PBE run on In2Al3P4As(100) surface (space group Imm2), 6.0 Å thick (remark: doubtful: it includes the strain energy of another functional's geometry) finished: surface energy = 0.78 J/m²
PBE run on Ta2WPtSiGe3 (space group Pm) finished: volume = 16.2 Å³ per atom
HSE06@PBE run on cadmium dichloride (space group R-3m) finished: computed band gap = 4.72 eV [observed: band gap 6.4 eV (single crystal, near-normal-incidence reflectance)]
HSEsol run on scandium gallium oxide (ScGaO3) (space group R32) finished: computed band gap = 5.61 eV
PET-OMat-S (machine-learned potential) run on MoSeTe (space group P-3m1), neutral Se vacancy, under +1.2% of biaxial strain in the (0001) plane (on the ordered crystal's own axes), 24-atom cell, from the pure elements (remark: doubtful: it includes the strain energy of another functional's geometry) finished: formation energy = 3.12 eV
PBEsol run on Y2Sc3N5 (space group I4/mmm), (110) surface, 4.7 Å film finished: ionization potential = 3.04 eV
PBE+D3(BJ) run on caesium triiodide(001) surface (space group Pnma), 5.0 Å thick (remark: doubtful: it includes the strain energy of another functional's geometry) finished: surface energy = 0.17 J/m²
PET-MAD-S 1.6+D3(BJ) (machine-learned potential) run on titanium tin fluoride (TiSnF8) (space group Cmmm) finished: shear modulus (Hill average) = 41.77 GPa, Young's modulus (Hill average) = 98.31 GPa, highest zone-centre vibration of the computed cell = 705.3 cm⁻¹, Poisson's ratio (Hill average) = 0.177
r²SCAN+D3(BJ) run on barium lanthanum tantalum oxide (Ba2LaTaO6) (space group R-3), neutral Li_i, 30-atom cell, μ_i = μ_i(pure element) finished: formation energy = 1.86 eV
PBE0@PBE run on cubic boron monoarsenide(110) surface (space group F-43m), 13.5 Å thick finished: electron affinity = 4.07 eV
HSE06 run on AlN (space group F-43m), (110) surface, 13.9 Å film finished: ionization potential = 6.33 eV [observed: AlN (P63mc): ionisation energy 9.5 eV (air-exposed epitaxial film, unchanged after sputter and anneal, synchrotron ARUPS)]
LDA run on GeTiO3 (space group R-3), two-dimensional crystal, thickness 1 layer finished: electron affinity = 4.13 eV
PET-OMat-S (machine-learned potential) run on intermetallic FeCoNi6 (space group P4/mmm), neutral Vac_Ni (next to 4 Co and 8 Ni), 32-atom cell, μ_i = μ_i(pure element) finished: formation energy = 1.72 eV
LDA (VWN) run on plumbous chloride(110) surface (space group Fm-3m), 12.2 Å thick (remark: doubtful: it includes the strain energy of another functional's geometry) finished: surface energy = 0.28 J/m²
PBE run on scandium monosulphide, (110) surface slab, ~11 Å thick finished: work function = 3.02 eV
PBEsol run on copper (space group Fm-3m), Al_Cu, 1-in-27 replacement finished: lattice constant a = 3.577 Å, mean distance from the doped site to its 12 nearest neighbours = 2.540 Å, change in volume per atom = 0.760 %
PBE run on AlBNP(11-20) surface (space group P3m1), 7.9 Å thick finished: surface energy = 1.23 J/m²
PBE0@PBE run on bismuth tellurium iodide (space group P63mc), two-dimensional crystal, N = 2 layers finished: computed band gap = 2.29 eV [observed: bulk BiTeI (P3m1): optical gap 0.39 eV (295 K, absorption)]
revPBE run on CuPt-ordered Ga2PAs(11-20) surface (space group R3m), 3.9 Å thick finished: surface energy = 0.40 J/m²
revPBE run on ScSb3Se2Te4, neutral Se_Sb (site 1 of 3) in a sheet, 20-site supercell (remark: doubtful) finished: work function = 4.86 eV
PBEsol run on YInB2N4(010) surface (space group Cm), 7.2 Å thick (remark: doubtful: it includes the strain energy of another functional's geometry) finished: surface energy = 0.46 J/m²
PBE0@PBE run on SnSiO4(010) surface (space group Cmmm), 13.0 Å thick finished: computed smallest direct gap = 3.883 eV
r2SCAN run on scandium yttrium nitride (Sc4YN5) (space group C2/m), (100) slab, 14.1 Å thick finished: mean distance to the nearest neighbour = 2.150 Å, distance between the film's outermost nuclei = 12.58 Å, shortest distance between two atoms = 2.008 Å
LDA run on graphite (carbon) (space group P63/mmc), two-dimensional crystal, N = 2 layers (remark: doubtful) finished: work function = 4.52 eV [observed: C (graphene, P63/mmc): work function 4.34 eV (monolayer, film)]